First-principles data

Within PBE, BiVSe$_4$ in Cmmm is found to have a net magnetization of 0.12 Bohr magnetons per atom.
9R metallic lithium was studied in PBE+D3(BJ) (remark: doubtful: it includes the strain energy of another functional's geometry), where its energy relative to the face-centred cubic (fcc) structure equals 5.04 meV/atom.
Within WC, BaMoP$_2$O$_8$ in C2/m is found to have a maximum spin magnetic moment on a single atom of 1.338 Bohr magnetons. Measurements on it find an ordered moment of 1.42 μB (monoclinic yavapaiite-type, for Mo, 1.5 K, neutron powder diffraction).
Ga$_3$YN$_4$ in P$\bar{4}$3m was studied in PBEsol, where its compression modulus equals 158 GPa.
Within HSE06@PBE, a two-dimensional crystal of ordered WS$_{1.5}$Se$_{0.5}$ (remark: doubtful) is found to have an electron affinity (EA) of 3.12 eV.
Within PBE, BaVBi$_2$ in I4/mmm is found to have a density of 7.718 g cm⁻³, an average nearest-neighbour interatomic distance of 3.126 Å, a cell parameter a of 4.507 Å, a c-axis length of 25.68 Å and an avg. NN distance at the V site (4 neighbors) of 2.859 Å.
Within r2SCAN, K$_3$Ag$_3$Bi$_2$ in P$\bar{6}$m2 is found to have a density of 5.628 g cm⁻³, an average nearest-neighbour interatomic distance of 3.080 Å, a cell parameter a of 5.446 Å, a c-axis length of 9.867 Å and an average distance from the Ag site to its first coordination shell of 3.439 Å.
Within r2SCAN, Mn$_2$Co$_2$V$_2$O$_9$ in P$\bar{3}$c1 is found to have a net magnetization of 1.07 Bohr magnetons per atom.
Within PBEsol, HfZr2TiO8 in Cmm2 (remark: doubtful) is found to have an electron band mass of 1.21 m_0.
ScInAlN$_3$ in Cm (biaxial ε$_∥$ = -2.4%, (001) plane) was studied in PBEsol, where its distance from nitrogen to the furthest atom in its first coordination sphere equals 2.169 Å and its lattice strain Δd/d$_0$ of the (001) planes equals 2.578 %.
molybdic oxide-II in P2$_1$/m was studied in rev-vdW-DF2, where its cell parameter a equals 3.902 Å, its lattice constant b equals 3.703 Å, its c-axis length equals 7.264 Å, its density equals 4.682 g cm⁻³, its average nearest-neighbour interatomic distance equals 1.770 Å and its interaxial angle β in the conventional cell equals 103.4 degrees. Experiment gives it a = 3.954, b = 3.687, c = 7.095 Å (on the paper's own axes). Experiment gives MoO3 (Pnma) a density of 4.69 g/cm³ (298 K).
Sb2S3 in Pnma (+1.5% uniaxial strain along [010]) was studied in PBE+D3(BJ) (remark: without LO-TO splitting), where its highest phonon wavenumber at q = 0 (without LO–TO splitting) equals 323 cm^-1.
beta-trilithium vanadate (biaxial ε$_∥$ = -0.75%, (001) plane) was studied in PBEsol, where its lowest optical-branch frequency at the BZ center (negative for an imaginary mode) equals 139.4 cm^-1, its average electronic part of the relative permittivity equals 3.257 and its isotropically averaged refractive index n(λ → ∞) equals 1.805.
Within LAK, AgCdVO$_4$ in Pnma (-2.4% strain applied along the [001] axis) is found to have an electron band mass of 0.96 m_0.
Ti5Cr2N7 in C2/m (C2/m order with 38% unlike pairs) was studied in SevenNet-0 (machine-learned potential), where its compression modulus equals 236 GPa.
ordered Mg$_{0.75}$Zn$_{0.25}$S in P4/mmm (P = 6 GPa) was studied in HSE06, where its theoretical band-gap energy equals 2.16 eV.